DFT results

## In2AlAsSb2 (Imm2)
PET-OMAD-S (machine-learned potential) results
average volume per atom: 30.3 Å³ per atom

## ordered In$_{0.5}$Ga$_{0.5}$P$_{0.5}$As$_{0.5}$ (Pm)
PET-OMAD-S (machine-learned potential) results
average volume per atom: 24.0 Å³ per atom

## ordered In$_{0.5}$Ga$_{0.5}$AlPN (Pm)
PBE results
average volume per atom: 16.6 Å³ per atom

## NaLi$_{5}$Cl$_{4}$Br$_{2}$ (C2/m)
PET-MAD-S 1.6 (machine-learned potential) results
average volume per atom: 19.0 Å³ per atom

## orthorhombic WP$_{2}$
PET-OMat-S (machine-learned potential) results
average volume per atom: 14.9 Å³ per atom
observed: volume 14.64 Å³/atom (diffraction)

## ordered Ga$_{0.5}$Al$_{0.5}$As$_{0.5}$Sb$_{0.5}$ (P3m1)
PBE results
average volume per atom: 26.7 Å³ per atom

## ordered Mg$_{0.375}$Zn$_{0.625}$Se$_{0.75}$Te$_{0.25}$ (P1)
PET-OMat-S+D3(BJ) (machine-learned potential) results
average volume per atom: 25.3 Å³ per atom

## rock-salt AgCl
PBE results
average volume per atom: 22.0 Å³ per atom
observed: volume 21.33 Å³/atom (diffraction)

## ordered Sn$_{0.5}$Si$_{0.375}$Ge$_{0.125}$O$_{2}$ (Immm)
PBEsol results
average volume per atom: 10.1 Å³ per atom

## Sr2Fe4P3Br3 (Amm2)
PBEsol results
average volume per atom: 20.9 Å³ per atom

## Zn$_{2}$CdS$_{3}$ (Cmc2$_{1}$)
Stillinger-Weber (force field) results
average volume per atom: 21.4 Å³ per atom

## LaBiS$_{3}$ (P3m1)
MACE-MPA-0 (machine-learned potential) results
average volume per atom: 26.3 Å³ per atom